Q: What does PET-OMAD-S (machine-learned potential) give for MgAg₂Al [Fm-3m] (remark: without LO-TO splitting)?
A: The highest zone-center phonon is 247 cm-1.

Q: What does GGA-PBEsol give for wurtzite ZnS [P6₃mc] (under biaxial strain of +2.25% in the (0001) plane) (remark: without LO-TO splitting)?
A: The highest zone-center phonon is 332 cm-1.
Experimentally, unstrained ZnS (F-43m) has a highest zone-centre phonon of 276.9 cm⁻¹ (inelastic neutron scattering at room temperature).

Q: What does MEAM (force field) give for rocksalt TiC [Fm-3m] (under biaxial strain of +0.8% in the (110) plane) (remark: without LO-TO splitting)?
A: The highest zone-center phonon is 703 cm-1.

Task: estimate the PET-OMat-S (machine-learned potential) result for Mo₂PtCu [P4mm] (remark: without LO-TO splitting).
Answer: highest zone-center phonon 242 cm-1

Q: What does GGA-PBEsol give for galena (PbS) [Fm-3m] (under biaxial strain of +1.5% in the (111) plane) (remark: without LO-TO splitting)?
A: The highest zone-center phonon is 74 cm-1.
Experimentally, unstrained PbS (Fm-3m) has a highest zone-centre phonon of 65 cm⁻¹ (at 300 K).

Q: What does GGA-PBEsol give for AgInTe₂ chalcopyrite (remark: without LO-TO splitting)?
A: The highest zone-center phonon is 165 cm-1.
As measured, it has a highest zone-centre phonon of 168 cm⁻¹ (far-infrared reflectivity).

Q: What does GGA-PBE give for ZnIn₂ [Fm-3m] (remark: without LO-TO splitting)?
A: The highest zone-center phonon is 152 cm-1.

Q: What does GGA-PBEsol give for rocksalt SrTe (external pressure of 2 GPa) (remark: without LO-TO splitting)?
A: The highest zone-center phonon is 132 cm-1.